Simulation summary

crystal; symmetry; system; functional; remark; result; observed
BaSrAg2Ge6; Amm2; -; optB88-vdW; -; "density of states within about 0.4 eV of the Fermi level 0.343 states/eV per atom; energy of mixing from SrAgGe3 and BaAgGe3 in the I4mm structure 2.149 meV/atom"; -
AgNiIn2Bi2; F222; -; LAK; -; density of states within about 0.2 eV of the Fermi level 0.440 states/eV per atom; -
Cs2Ca2AsBi; P4mm; -; mBEEF; -; formation energy -0.87 eV/atom; -
CsPbTlCl6 (cesium lead thallium chloride); P312; -; DFT-LDA; doubtful: it includes the strain energy of another functional's geometry; formation energy -1.29 eV/atom; -
RhCu2In; I-4m2; -; DFT-LDA; -; "density of states within about 0.2 eV of the Fermi level 0.338 states/eV per atom; mean Fermi velocity 7.523 10⁵ m/s"; -
B1 TiC; -; -; r²SCAN-L; -; density of states within about 0.4 eV of the Fermi level 0.149 states/eV per atom; -
KB3S5; P1; +1.2% uniaxial strain along [010]; DD-PBE0; -; calculated smallest direct gap 4.453 eV; -
CaRh2GaSi (calcium rhodium gallium silicide); I4mm; at 15 GPa; LAK; -; density of states within about 0.2 eV of the Fermi level 0.386 states/eV per atom; -
ordered Sr0.5Ca0.5WO4; I-4; -; MACE-MPA-0+D3(BJ) (machine-learned potential); -; "transverse speed of sound in a polycrystal 1.798 km/s; elastic Debye temperature 249.3 K"; -
CaLa2TiO6 (calcium lanthanum titanium oxide); R-3; -; MACE-MPA-0 (machine-learned potential); -; volume 13.9 Å³/atom; -
B5N4Sb; I-4; -; DFT (PBEsol); without LO-TO splitting; highest zone-center phonon frequency 968 cm-1; -
MoSi2-type Au2Al; I4/mmm; +1% biaxial strain in the (110) plane; DFT-LDA; -; "density of states within about 0.2 eV of the Fermi level 0.229 states/eV per atom; mean Fermi velocity 11.71 10⁵ m/s; energy relative to the unstrained cell 1.840 meV/atom; mean in-plane stress, positive in tension 1.693 GPa"; -
marcasite-type RuN2; -; +3% uniaxial strain along [001]; DFT (PBEsol); -; volume 8.9 Å³/atom; -
ordered Mg0.2Cd0.4Zn0.4Te; Imm2; -; r2SCAN meta-GGA; -; formation energy -0.65 eV/atom; -
tetragonal SrC2; -; -; HSE06 hybrid DFT; -; volume 19.1 Å³/atom; volume 19.09 Å³/atom (diffraction)
Al5N2P2As; R3m; -3% uniaxial strain along [1-100], other dimensions held; DFT (PBEsol); without LO-TO splitting; highest zone-center phonon frequency 709 cm-1; -